Computed values

* InAlCTe (space group #160), neutral tellurium vacancy (V_{Te}), calculated in a cell of 28 atoms: PBEsol avg. 1NN radial relaxation around the defect (+ outward, − inward) -0.171 Å, maximum host-atom displacement 0.370 Å
* Mg2CdZnO4 (space group #156), neutral magnesium vacancy (V_{Mg}) (site 2 of 2), 32-site supercell, all Δμ = 0 relative to the elemental phases: PBEsol defect formation enthalpy ΔHf 8.04 eV
* InSbTe3 (010) (space group #9), d_slab = 12.2 Å: PBE average nearest-neighbor distance ⟨dNN⟩ 2.813 Å, distance between the top and bottom atomic planes of the slab 10.43 Å, separation of the closest pair of atoms 2.694 Å
* Ga3AlN2P2 (space group #156): MACE-MPA-0 (machine-learned potential) formation enthalpy -0.44 eV atom⁻¹
* CuInP2Se6 (space group P-31c): PBEsol+D3(BJ) (remark: doubtful: it includes the strain energy of another functional's geometry) formation enthalpy -0.15 eV atom⁻¹
* boron nitride (BN) (space group #187), nanosheet, 2L: LDA calculated electronic band gap 4.30 eV [experimental value: BN (P-6m2): optical gap 5.83 eV (film, 1 layer, UV-vis absorption)]
* antimony tritelluride (Sb2Te3) (space group #62): PBE+D3(BJ) CBM effective mass 0.20 m_e
* ruthenium tribromide (RuBr3) (space group #193), iodine substituting for bromine (I_{Br}), 1-in-18 replacement: r²SCAN+rVV10 (remark: doubtful: it includes the strain energy of another functional's geometry) substitution energy 0.30 eV
* ordered Ta0.75Nb0.25 (space group #225), neutral niobium-on-tantalum antisite (Nb_{Ta}) (next to 4 Nb and 4 Ta), 32-atom supercell, Nb-rich conditions: SevenNet-0 (machine-learned potential) defect formation enthalpy ΔHf -0.03 eV
* silicon(IV) sulfide (SiS2), (110) thin film, approximately 10 Å thick: r2SCAN ionisation energy 7.04 eV
* WMoSe3Te (space group #156), neutral selenium-on-tellurium antisite (Se_{Te}), 24-site supercell, all Δμ = 0 relative to the elemental phases: LDA (remark: doubtful: it includes the strain energy of another functional's geometry) defect formation enthalpy ΔHf -0.72 eV
* wurtzite AlP (space group P63mc), (10-10) surface, 6.7 Å film: HSE06 calculated electronic band gap 2.60 eV [experimental value: bulk AlP (zincblende, F-43m): band gap 2.42 eV (300 K, indirect)]
* Ca2Cu6P5 (space group #69): r2SCAN electronic DOS in a window of about ±0.4 eV centered on the Fermi energy 0.192 states/eV per atom
* niobium monophosphide (NbP) (space group #109), selenium substituting for phosphorus (Se_{P}), 1-in-18 replacement: PBEsol a-axis lattice constant 3.318 Å, unit-cell edge length c 11.37 Å, ⟨dNN⟩ (dopant site, 6-fold coordination) 2.570 Å, relative change in volume per atom 0.638 %
* BaSr2Sc2S6 (space group I4mm): PBE (remark: doubtful: it includes the strain energy of another functional's geometry) formation enthalpy -1.98 eV atom⁻¹
* B2 ruthenium monoaluminide (110), d_slab = 6.3 Å: AM05 electronic DOS in a window of about ±0.2 eV centered on the Fermi energy 0.899 states/eV per atom